K$_{3}$TlO$_{3}$ (C2/m) | DFT (PBE) | volume per atom: 21.4 Å^3/atom
BaSrAlVO$_{6}$ (F-43m) | r2SCAN meta-GGA | theoretical bandgap: 1.58 eV
NiFeReO$_{6}$ (P-42$_{1}$m) | r2SCAN+U | magnetic moment: 0.00 μB per atom
Ti$_{2}$ZnN MAX phase, compare: structure | PBEsol against the same structure | PBEsol energy relative to the lower-energy structure in its trial report: 42 meV atom⁻¹
Mn2SbN3 (Cmc21) | r2SCAN+rVV10 | theoretical minimum direct band gap: 0.44 eV
ZnB2O4 (Pna2_1) | r2SCAN meta-GGA | crystallographic density D$_{x}$: 4.28 g/cc | cohesive energy: 5.90 eV atom⁻¹ [experiment: ZnB2O4 (phase not stated): density 4.2 g/cm³ (single crystal)]
monoclinic Na$_{3}$FeF$_{6}$ | DFT (PBE) | crystallographic density D$_{x}$: 3.01 g/cc | E$_{compound}$ − E$_{competing}$ phases: -23 meV atom⁻¹ | cohesive energy: 4.08 eV atom⁻¹
double perovskite Cs2NaFeCl6 (Fm-3m) | r2SCAN+U+rVV10 | site magnetic moment (max.): 4.09 Bohr magnetons | net magnetization: 0.00 T | energy gain of the FM state over the most stable alternative spin configuration: -6 meV per magnetic atom [experiment: ordered moment 3.4 μB (for Fe, 1.5 K, neutron powder diffraction)]